{"compound": "BaGaAlTe4", "space_group": "P4/nbm, #125", "system": "V_Te", "method": "HSE06 hybrid DFT", "remark": "further charges may be stable", "(2+/+) charge transition level above the VBM [eV]": 0.73, "(2+/+) charge transition level below the CBM [eV]": 0.94, "(+/0) charge transition level above the VBM [eV]": 0.82, "(+/0) charge transition level below the CBM [eV]": 0.84}
{"compound": "Ca4Ir6O19", "space_group": "I23", "system": "193Ir Mössbauer spectrum", "method": "r2SCAN meta-GGA", "quadrupole splitting (QS) at the Ir site [mm/s]": -1.87, "Ir-site V_zz [×10²¹ V/m²]": -12.1, "EFG asymmetry (Ir)": 0.08}
{"compound": "Sr2PtSi3", "space_group": "Fmmm, #69", "method": "r2SCAN meta-GGA", "Pt-site V_zz [×10²¹ V/m²]": 40.1, "EFG asymmetry (Pt)": 0.01}
{"compound": "NbRhPt", "space_group": "Cmcm, #63", "method": "r2SCAN meta-GGA", "EFG asymmetry (Rh)": 0.79}
{"compound": "anti-bixbyite Mg3P2", "system": "T/K = 600", "method": "r2SCAN meta-GGA", "κ_lat [W/mK]": 3.6, "phonon thermal conductivity κ_ph in grains of size 100 nm [W/mK]": 2.6, "lattice thermal diffusivity α_L [mm²/s]": 1.9}
{"compound": "MnFeAl2", "space_group": "Cmmm, #65", "method": "r²SCAN + spin-orbit coupling", "orbital magnetic moment of manganese with spins along c [Bohr magnetons]": 0.015, "orbital magnetic moment of iron with spins along c [Bohr magnetons]": 0.050, "Mn orbital moment for magnetization along the a axis [Bohr magnetons]": 0.006, "Fe orbital moment for magnetization along the a axis [Bohr magnetons]": 0.058}
{"compound": "Lu6WO12", "space_group": "R-3", "system": "interstitial Lu", "method": "DD-RSH-CAM", "remark": "further charges may be stable", "(2+/+) charge transition level above the VBM [eV]": 3.93, "(2+/+) charge transition level below the CBM [eV]": 1.64}
{"compound": "BaIr2GaAs", "space_group": "I4mm, #107", "method": "r2SCAN meta-GGA", "Ir-site V_zz [×10²¹ V/m²]": 8.53, "EFG asymmetry (Ir)": 0.12}
{"compound": "LiMnP2O7", "space_group": "C2, #5", "method": "r²SCAN+U shifted to the HSE06 gap", "E_onset (direct absorption, α = 10/μm) [eV]": 4.17}
{"compound": "amorphous Ti0.8Zr0.2O2 on Si3Ge", "method": "r2SCAN meta-GGA", "remark": "a learned potential made the glass; this method failed its lab check", "dielectric film density [g cm⁻³]": 3.674, "optical dielectric constant of the insulator": 4.590}
{"compound": "marcasite-type RuSb2", "space_group": "Pnnm", "system": "on the r2SCAN structure", "method": "G0W0 from r²SCAN, plus r²SCAN's shift by spin-orbit coupling", "calculated direct band gap [eV]": 0.84, "experimental value": "smallest direct gap 0.79 eV (orthorhombic marcasite-type, single crystal, along c, infrared reflectivity)"}
{"compound": "Pt2AuIn", "space_group": "Pmmm, #47", "system": "gold-197 Mössbauer spectra", "method": "r2SCAN meta-GGA", "quadrupole splitting (QS) at the Au site [mm/s]": 0.94, "Au-site V_zz [×10²¹ V/m²]": 8.31, "EFG asymmetry (Au)": 0.62}
{"compound": "BaAgAs", "space_group": "P63/mmc, #194", "method": "HSE06 + spin-orbit coupling", "intrinsic carrier concentration at 300 K [cm⁻³]": 7e+12}
{"compound": "SrGeTeO6", "space_group": "P312, #149", "system": "Te_Ge, at the defect's most favorable μ limit", "method": "r²SCAN with HSE06 band edges", "remark": "further charges may be stable", "formation energy (charge +2, Fermi level at VBM) [eV]": -4.67, "formation energy (charge +1, Fermi level at VBM) [eV]": -1.46, "formation energy (charge 0, Fermi level at VBM) [eV]": 1.73}
{"compound": "Zr2NiIr", "space_group": "Pmn21, #31", "system": "iridium-193 Mössbauer spectra", "method": "r2SCAN meta-GGA", "quadrupole splitting (QS) at the Ir site [mm/s]": 3.62, "Ir-site V_zz [×10²¹ V/m²]": 22.0, "EFG asymmetry (Ir)": 0.64}
{"compound": "Mg2HgZn2Se5", "space_group": "I-4m2, #119", "method": "HSE06 + spin-orbit coupling", "intrinsic Seebeck coefficient at 900 K [μV/K]": -748}